{"formula": "AlB₃Sb₃As", "sg": "R3m, no. 160", "xc": "PBEsol+D3", "remark": "doubtful: it includes the strain energy of another functional's geometry", "heat of formation [eV atom⁻¹]": 0.4}
{"formula": "alpha-silicon nitride", "xc": "PW91", "remark": "doubtful: it includes the strain energy of another functional's geometry", "heat of formation [eV atom⁻¹]": -1.2, "experiment": "formation enthalpy = -828.9 kJ/mol (α)"}
{"formula": "indium monoselenide (InSe)", "sg": "Pnnm, no. 58", "case": "(001) face, slab thickness = 10.3 Å", "xc": "PBEsol", "average nearest-neighbor distance [angstrom]": 2.596, "slab thickness between the outermost nuclei [angstrom]": 8.486, "shortest interatomic contact [angstrom]": 2.520}
{"formula": "WMoC", "sg": "P21/c", "case": "(001) surface, 12.2 Å film", "xc": "PBE", "E_surf [J/m2]": 3.1}
{"formula": "HfZrO4", "sg": "P21/m", "case": "neutral Hf vacancy, 24-atom cell", "xc": "PBE", "net μ_spin per cell [Bohr magnetons]": 0.000, "largest on-site spin moment [Bohr magnetons]": 0.000}
{"formula": "Ru3Al", "sg": "Immm", "case": "(010) surface, 6.5 Å film", "xc": "optB88-vdW", "density of states within about 0.2 eV of the Fermi energy [states/eV per atom]": 1.008}
{"formula": "ordered Sn₀.₁₂₅Si₀.₈₇₅", "sg": "Cmm2, no. 35", "case": "(010) face, slab thickness 9.5 Å, H-passivated", "xc": "PET-MAD-S 1.6 (machine-learned potential)", "surface energy referenced to the bulk and molecular H₂ [J/m2]": 0.456}
{"formula": "ordered Mg₀.₇₅Zn₀.₂₅O", "sg": "P4/mmm, no. 123", "case": "(110) face, slab thickness = 4.2 Å", "xc": "PBE", "electron affinity [eV]": 2.1}
{"formula": "Li₂AuAlAs₂", "sg": "R3m, no. 160", "xc": "MACE-MPA-0 (machine-learned potential)", "lowest zone-centre optic mode frequency (negative when imaginary) [cm^-1]": 40.91}
{"formula": "W2Re", "sg": "Fmmm", "case": "(001) surface, 6.6 Å film", "xc": "SevenNet-l3i5 (machine-learned potential)", "E_surf [J/m2]": 3.2}
{"formula": "SnGe₂", "sg": "P3m1, no. 156", "case": "(112̄0) face, slab thickness 8.5 Å, H-passivated", "xc": "WC", "remark": "doubtful: it includes the strain energy of another functional's geometry", "surface energy referenced to the bulk and molecular H₂ [J/m2]": 0.271}
{"formula": "Nb₂W₃", "sg": "Fmmm, no. 69", "xc": "PET-MAD-S 1.6 (machine-learned potential)", "lowest zone-centre optic mode frequency (negative when imaginary) [cm^-1]": 59.46}
{"formula": "Ca2Mg4AsN3", "sg": "Cm", "case": "neutral As vacancy, 50-atom cell", "xc": "HSEsol", "calculated max. energy gap near E_F [eV]": 0.638, "calculated highest occupied to lowest unoccupied eigenvalue gap [eV]": 0.331, "net μ_spin per cell [Bohr magnetons]": 1, "largest on-site spin moment [Bohr magnetons]": 0.041}
{"formula": "Bi₂S₂Se", "case": "ultrathin sheet", "xc": "r²SCAN+D3(BJ)", "remark": "doubtful", "ionisation energy [eV]": 6.3}
{"formula": "HfV3", "sg": "Cmmm", "xc": "PBEsol", "density of states within about 0.2 eV of the Fermi energy [states/eV per atom]": 1.526}
{"formula": "scandium oxide (Sc₂O₃)", "sg": "R3̄c, no. 167", "case": "(0001) face, slab thickness = 9.6 Å", "xc": "PBEsol", "ionisation energy [eV]": 8.1}
{"formula": "Co₃Pd", "sg": "Imm2, no. 44", "xc": "PBEsol", "unit cell dimension a [angstrom]": 2.564, "cell parameter along the b axis [angstrom]": 8.196, "length of lattice vector c [angstrom]": 4.399, "volumetric mass density [g/cc]": 10.17, "average nearest-neighbor distance [angstrom]": 2.482, "shortest interatomic contact [angstrom]": 2.472}
{"formula": "3R-molybdenum diselenide", "sg": "R3m, no. 160", "case": "ultrathin sheet, 4 layers thick", "xc": "PBE", "calculated energy gap [eV]": 0.8, "experiment": "MoSe2 (R3m): optical gap = 1.54 eV (nanostructure, 1 layer, photoluminescence)"}
{"formula": "lead telluride (PbTe)", "sg": "P6₃/mmc, no. 194", "case": "(010) face, slab thickness = 11.6 Å", "xc": "r2SCAN", "ionisation energy [eV]": 4.8, "experiment": "PbTe (Fm-3m): ionisation energy = 5 eV (photoemission threshold)"}
{"formula": "HfMoN2", "sg": "P-6m2", "case": "V substituting for Mo, 11.1% V", "xc": "PBE", "density of states within about 0.4 eV of the Fermi energy [states/eV per atom]": 0.546}
{"formula": "K₂Na₂H₄Se₃S", "sg": "Cm, no. 8", "xc": "r2SCAN", "volumetric mass density [g/cc]": 2.428, "average nearest-neighbor distance [angstrom]": 1.912, "unit cell dimension a [angstrom]": 8.523, "cell parameter along the b axis [angstrom]": 10.09, "length of lattice vector c [angstrom]": 7.057, "conventional unit-cell parameter β [degrees]": 116.4}
{"formula": "fcc palladium", "xc": "r2SCAN", "Voigt–Reuss–Hill shear modulus [GPa]": 37.89, "Hill-averaged Young's modulus [GPa]": 106.5, "single-crystal elastic constant C11 [GPa]": 213.8, "single-crystal elastic constant C12 [GPa]": 174.7, "single-crystal elastic constant C44 [GPa]": 58.96, "VRH Poisson's ratio": 0.406, "experiment": "shear modulus = 46.1 GPa (fcc), Young's modulus = 115 GPa (fcc, 293 K, static), C11 = 227 GPa (cubic, single crystal, 298 K, adiabatic), C12 = 176.1 GPa (0 K, adiabatic), C44 = 71.2 GPa (fcc, 0 K), Poisson's ratio = 0.39 (fcc)"}
{"formula": "MgCd₂STe₂", "sg": "I4̄m2, no. 119", "case": "neutral Te-on-Cd antisite defect (TeCd), 30-atom supercell", "xc": "PBE", "net μ_spin per cell [Bohr magnetons]": 2, "largest on-site spin moment [Bohr magnetons]": 0.477}
{"formula": "SnGeTe2", "sg": "C2/m", "case": "(11-20) surface, 8.6 Å film", "xc": "HSE06", "ionisation energy [eV]": 4.6}